DFT results

| Crystal | Symmetry | Functional | Volume [Å³/atom] | observed |
|---|---|---|---|---|
| hexagonal cadmium telluride | - | r²SCAN | 35.3 | CdTe (F-43m): volume = 34.01 Å³/atom (diffraction) |
| La3SiI5 | P-1 | PET-MAD-S 1.6 (machine-learned potential) | 41.6 | - |
| W3Mo2 | Fmmm | SevenNet-l3i5 (machine-learned potential) | 16.1 | - |
| Zr2SnPtS8 | C2/m | r2SCAN+D3(BJ) | 21.9 | - |
| ZrSnSe4 | P2/m | PBE+D3(BJ) | 25.2 | - |
| In4AsP3 | P-43m | r²SCAN | 26.4 | - |
| Al4SbAs2P | P-42m | r²SCAN | 23.8 | - |
| ZnHgSSe | P3m1 | Stillinger-Weber (force field) | 24.0 | - |
| Ta3NbC4 | Pm-3m | r²SCAN | 11.1 | - |
| HfSn3O8 | P3m1 | MACE-MPA-0 (machine-learned potential) | 30.0 | - |
| MgAg2 | Cmcm | EAM (force field) | 18.7 | - |
| zinc-blende niobium nitride | - | GGA-PBE | 13.5 | NbN (Fm-3m): volume = 10.50 Å³/atom (diffraction) |
| Ag3BiSe3 | R3c | GGA-PBE | 25.7 | - |
| HfZrC2 | R-3m | PET-MAD-S 1.6 (machine-learned potential) | 12.8 | - |
| MgHg4S5 | I-4m2 | MACE-MPA-0 (machine-learned potential) | 26.3 | - |
| HfZrSiGeO8 | I-4m2 | RPBE | 11.9 | - |
| LuAlO3 (LuAP) | R3c | MACE-MPA-0 (machine-learned potential) | 10.3 | - |
| Mg3Au | P63/mmc | GGA-PBE | 20.5 | volume = 19.72 Å³/atom (diffraction) |
| Al4SbAs3 | P-43m | PET-MAD-S 1.6 (machine-learned potential) | 24.5 | - |
| K2NaNb3O9 | P3m1 | MACE-MPA-0 (machine-learned potential) | 13.5 | - |
| SnGe2N4 | P21/m | SevenNet-l3i5 (machine-learned potential) | 14.2 | - |
| GeSi4C5 | R3m | PET-MAD-S 1.6 (machine-learned potential) | 10.7 | - |
| V (vanadium) | Im-3m | GGA-PBE | 13.5 | volume = 13.86 Å³/atom (diffraction) |
| AlIn2GaAs4 | P-42m | PBE+D3 | 25.9 | - |